Formula, Space group, Case, Functional, Remark, Result, experiment
alpha-beryllium chloride, -, -, rev-vdW-DF2, -, average volume per atom 21.6 A^3/atom, volume 22.58 Å³/atom (diffraction)
Cd5Se3Te2, Imm2, "(100) surface, 9.0 Å film", PBEsol+D3(BJ), -, CBM depth below vacuum 4.15 eV, -
willemite-II silicon nitride, -, "Sb-on-Si substitution (Sb_{Si}), 1/12 substitution", PBEsol, -, unit cell dimension a 6.564 Å; mean dopant–neighbour distance over the 4 closest atoms 2.083 Å; volumetric strain based on volume per atom 5.041 %, -
monoclinic sodium hydroxide, #11, -, PBEsol, -, unit cell dimension a 3.407 Å; cell length b 3.371 Å; lattice parameter c 5.655 Å, -
Sn2Ge2Se3Te, Pm, -, LDA, -, Hill shear modulus 22.01 GPa; E_VRH 54.90 GPa; Hill-averaged Poisson ratio 0.247, -
Mg2Cd2CaZnO6, Cm, -, LDA, -, electron band mass 0.23 m_0, -
Cd₃S₂Te, #164, "(112̄0) slab, film 6.0 angstroms in thickness", r2SCAN, -, average DOS within approximately ±0.2 eV of the Fermi level 0.360 states/eV per atom, -
InAl₂P₂As, #156, "(112̄0) slab, film 8.0 angstroms in thickness", LDA, -, calculated minimum direct band gap 1.466 eV, -
C15 ZrV2, Fd-3m, "neutral Zr-on-V antisite, 24-atom cell", r2SCAN, -, average outward displacement of the defect's nearest neighbors 0.160 Å; maximum host-atom displacement 0.167 Å, -
rutile chromium dioxide, -, "(100) slab, film 4.4 angstroms in thickness", PBEsol, -, average nearest-neighbor distance ⟨d_NN⟩ 1.782 Å; vertical distance between the film's topmost and bottommost nuclei 3.868 Å; minimum atomic pair distance r_min 1.776 Å, -
ordered AlP₀.₅As₀.₅, #8, -, PBE, -, minimum atomic pair distance r_min 2.379 Å, -
intermetallic GaSn, #119, -, PBE, -, average volume per atom 23.8 A^3/atom, -
Nb2O5, Pbam, "N substituting for O (site 3 of 3), 1 in 20", SevenNet-l3i5 (machine-learned potential), -, substitutional energy 4.29 eV, -
ordered Zr₀.₂₅Ti₀.₇₅O₂, #121, -, PBEsol, -, maximum zone-centre phonon frequency ω_max of the modelled cell 781.5 cm⁻¹, -
TaNbC (tantalum niobium carbide), #156, "(112̄0) slab, film 4.7 angstroms in thickness", PBEsol, -, surface energy σ 3.49 J m-2, -
HfSi₃O₈, #5, -, vdW-DF, -, average volume per atom 16.3 A^3/atom, -
Cu2Co2AsSb, P4mm, "neutral As vacancy, 24-atom cell, from the pure elements", PBE, -, defect formation energy 2.63 eV, -
Hf3Zr, P-6m2, "(11-20) surface, 9.6 Å film", PBE, doubtful, average DOS within approximately ±0.2 eV of the Fermi level 0.778 states/eV per atom, -
Na2MoO4, Fd-3m, -, PBEsol, -, E_form -2.08 eV/atom, formation enthalpy -364 kcal/mol (298 K)
Cd2Zn3Se4Te, Imm2, "(100) surface, 4.2 Å film", LDA, -, CBM depth below vacuum 3.75 eV, -
intermetallic AgNiIn, #107, "(100) slab, film 7.9 angstroms in thickness", RPBE, -, average DOS within approximately ±0.2 eV of the Fermi level 0.626 states/eV per atom, -
ZrMoCN, #156, "(112̄0) slab, film 9.0 angstroms in thickness", LDA, -, surface energy σ 2.93 J m-2, -
Pb2SeTe, R-3m, "(11-20) surface, 6.6 Å film", PBE, doubtful: it includes the strain energy of another functional's geometry, surface energy σ 0.42 J m-2, -
W₂S₂SeTe, #156, "neutral Te vacancy (V_{Te}), supercell size: 24 atoms, reference: pure elements", MACE-MPA-0+D3(BJ) (machine-learned potential), -, defect formation energy 1.16 eV, -
α-lead fluoride, -, -, HSE06@PBE, -, calculated E_gap 5.65 eV, PbF2 (phase not stated): band gap 5.8 eV (300 K)
ordered In₀.₅Al₀.₅As, #156, "(112̄0) slab, film 10.4 angstroms in thickness", MS2, -, CBM depth below vacuum 3.88 eV, -
ordered MgS₀.₅Se₀.₅, #156, "(112̄0) slab, film 8.3 angstroms in thickness", PBE, -, CBM depth below vacuum 3.32 eV, -
HfZrGe₂O₈, #82, -, LDA, doubtful: it includes the strain energy of another functional's geometry, E_form -2.95 eV/atom, -
intermetallic MoMn, #65, "(010) slab, film 8.5 angstroms in thickness", PBEsol, -, magnetic moment 0.75 μB/atom, -
ordered Ba₀.₂₅Sr₀.₇₅, #225, "neutral Ba antisite on the Sr site (Ba_{Sr}) (next to 4 Ba and 4 Sr), simulation box of 32 atoms", PBEsol, -, average DOS within approximately ±0.4 eV of the Fermi level 1.362 states/eV per atom, -
WSeTe, -, 2D slab, HSE06, -, calculated width of the largest electronic gap close to E_F 1.873 eV; calculated energy gap between occupied and unoccupied states 1.873 eV, -
Zr₂TiN₃ (zirconium titanium nitride), #10, "neutral Zr vacancy (V_{Zr}) (site 3 of 3), supercell size: 24 atoms, reference: pure elements", PBEsol, -, defect formation energy 4.23 eV, -